Computed values

In3PAsSb [Imm2]
functional: PET-OMAD-S+D3(BJ) (machine-learned potential)
elastic-constant Debye temperature TD: 216.6 K

ZnCd2SSe2 [I-4m2]
functional: PBE
elastic-constant Debye temperature TD: 218.9 K

TlLiF4 [R-3m]
functional: PBE
elastic-constant Debye temperature TD: 230.1 K

TiMg4SiO8 [P3m1]
functional: PBEsol
elastic-constant Debye temperature TD: 623.5 K

ZrWC2 [P-6m2]
functional: PBE
elastic-constant Debye temperature TD: 546.7 K

ZnGeN2 [R-3m]
functional: LDA
elastic-constant Debye temperature TD: 597.9 K

Mg [C2/m]
functional: PET-OMat-S (machine-learned potential)
elastic-constant Debye temperature TD: 368.0 K
measured: Mg (P63/mmc): Debye temperature = 400 K (compiled low-temperature limit)

PbTiBa2O6 [P4/mmm]
functional: PBEsol
elastic-constant Debye temperature TD: 471.3 K